With DFT (r2SCAN), we obtain for Cu5CoAl4 (P4/mmm) (remark: doubtful: it relaxed to a cell whose proportions differ from the given one's by over 8%) a volume per atom of 12.6 Å^3/atom.
Calculations on ZrVN2 (P3m1) with DFT (r2SCAN) yield a volume per atom of 10.4 Å^3/atom.
Calculations on Zn2SiO4 (I-42d) (at 7.5 GPa) with DFT-PBEsol yield a volume per atom of 10.8 Å^3/atom. As measured, Zn2SiO4 (R-3) at ambient pressure has a volume of 12.52 Å³/atom (diffraction).
With hybrid DFT (HSE06), we obtain for Ga2STe2 (Imm2) (-1.5% biaxial strain in the (100) plane) a volume per atom of 28.6 Å^3/atom.
Calculations on CIN (R3m) with r2SCAN+D3(BJ) yield a volume per atom of 25.7 Å^3/atom.
Calculations on TaPtSi (Pnma) with r2SCAN+D3(BJ)-ATM+SOC yield a volume per atom of 14.9 Å^3/atom.
With rigid-ion Morse (force field), we obtain for CoSnO3 (cobalt metastannate) (R-3) (-3% uniaxial strain along [0001]) a volume per atom of 11.3 Å^3/atom.
Calculations on PtAg2Au2 (Cm) with DFT-PBEsol yield a volume per atom of 16.4 Å^3/atom.
With PET-OMat-S (machine-learned potential), we obtain for Zr3Ta2AlC2 (P3m1) a volume per atom of 16.7 Å^3/atom.
With SevenNet-l3i5 (machine-learned potential), we obtain for Fe2IrRh3Pt3 (Cm) (remark: not the ground state) a volume per atom of 14.3 Å^3/atom.
Calculations on hexagonal lithium antimonide (+2.4% biaxial strain in the (0001) plane) with DFT-PBEsol yield a volume per atom of 20.2 Å^3/atom. In experiments on unstrained Li3Sb (P63/mmc), the volume is 19.88 Å³/atom (diffraction).
With vdW-DF-C09, we obtain for NiPtF6 (R-3) a volume per atom of 11.4 Å^3/atom. In experiments on NiPtF6 (R-3), the volume is 12.00 Å³/atom (diffraction).